{"formula": "trigonal Mo4SSe7", "sg": "P3m1", "case": "-0.8% equibiaxial strain in (0001)", "xc": "GFN1-xTB (tight binding)", "remark": "doubtful: it relaxed to a cell whose proportions differ from the given one's by over 8%", "harmonic mean of the directional hole effective masses [m₀]": 1.466, "energy difference ΔE with respect to the unstrained lattice [meV atom⁻¹]": 1.254, "average of the two in-plane principal stresses (tension taken as positive) [GPa]": -1.277}
{"formula": "L10 NiFe", "sg": "P4/mmm", "case": "+3% biaxial (100) strain at constant perpendicular cell length", "xc": "WC", "magnetic moment per atom [μB/atom]": 1.61, "lab value": "unstrained NiFe (alloy, Fm-3m): saturation moment per atom 1.64 μB (magnetic induction)"}
{"formula": "Mg2HgZn2Te5", "sg": "R3m", "case": "R3m order with 12% unlike pairs", "xc": "SevenNet-l3i5 (machine-learned potential)", "mean atomic volume [Å3/atom]": 33.0}
{"formula": "tetragonal rhenium molybdenum oxide (ReMoO6)", "sg": "P4/mmm", "case": "-1% equibiaxial strain in (001)", "xc": "LDA", "remark": "doubtful", "distance from rhenium to the closest atom in its first coordination shell [Å]": 1.833}
{"formula": "rhombohedral bismuth ruthenium iron oxide (Bi2RuFeO6)", "sg": "R3", "case": "-3.6% equibiaxial strain in (0001)", "xc": "PBEsol", "density of states within about 0.2 eV of the Fermi energy [states/eV per atom]": 0.639, "spin polarisation of the electronic states near the Fermi level [%]": 32.44, "largest single-site spin moment (m_max) [μB]": 3.588, "energy difference ΔE with respect to the unstrained lattice [meV atom⁻¹]": 21.81, "average of the two in-plane principal stresses (tension taken as positive) [GPa]": -7.632}
{"formula": "CSi9", "sg": "I-4", "xc": "r2SCAN", "formation energy from the elements [eV atom⁻¹]": 0.05}
{"formula": "Ti3Nb3C2N4", "sg": "P3m1", "xc": "MACE-MPA-0 (machine-learned potential)", "elastic stiffness coefficient c44 [GPa]": 175.8, "polycrystalline Poisson's ratio ν (Hill average)": 0.287, "vL (polycrystal) [km/s]": 8.309, "transverse acoustic velocity vT in polycrystalline form [km/s]": 4.544, "Debye temperature ΘD from the average sound velocity [K]": 691.5}
{"formula": "B2 MgAu", "sg": "Pm-3m", "case": "-3% biaxial strain in the (111) plane", "xc": "revPBE+D3(BJ)", "mean atomic volume [Å3/atom]": 16.1, "lab value": "unstrained MgAu (Pm-3m): volume 17.48 Å³/atom (diffraction)"}
{"formula": "δ-tantalum nitride", "xc": "revPBE", "average vF [10⁵ m/s]": 10.22}
{"formula": "tetragonal PbZrO2Se", "sg": "P4/mmm", "case": "at 3 gigapascals", "xc": "PET-OMat-S (machine-learned potential)", "mean atomic volume [Å3/atom]": 18.7}
{"formula": "trigonal Mo2V2S7Te", "sg": "P3m1", "case": "+1% equibiaxial strain in (0001)", "xc": "PBE+D3(BJ)", "out-of-plane strain normal to (0001) [%]": -0.657}
{"formula": "tetragonal Ga2PAs", "sg": "P-4m2", "xc": "PBE", "unit cell dimension a [Å]": 3.981, "unit cell dimension c [Å]": 11.25, "ρ_calc [g/cc]": 4.570, "average nearest-neighbor distance [Å]": 2.430}
{"formula": "triclinic HfZrS2Se2", "sg": "P1", "case": "67% unlike-species pairs, P1 ordering", "xc": "PBEsol", "energy measured from that of the C2 ordering with an unlike-pair fraction of 67% [meV atom⁻¹]": -0.242}
{"formula": "cubic Ga3BAs4", "sg": "P-43m", "xc": "PBE", "harmonic mean of the directional hole effective masses [m₀]": 0.109}
{"formula": "tetragonal Rh2Cu intermetallic", "sg": "I4/mcm", "case": "+1.5% equibiaxial strain in (100)", "xc": "PBE", "unit cell dimension c [Å]": 4.651, "ρ_calc [g/cc]": 10.71, "average nearest-neighbor distance [Å]": 2.462, "distance from copper to the closest atom in its first coordination shell [Å]": 2.325, "maximum first-shell bond length around copper [Å]": 2.568, "out-of-plane strain normal to (100) [%]": -2.683}
{"formula": "rhombohedral ZnGeN2 (zinc germanium nitride)", "sg": "R3m", "case": "at 2.5 gigapascals", "xc": "PET-OMat-S (machine-learned potential)", "lowest optical phonon frequency at Γ (imaginary shown as negative) [cm^-1]": 121.2}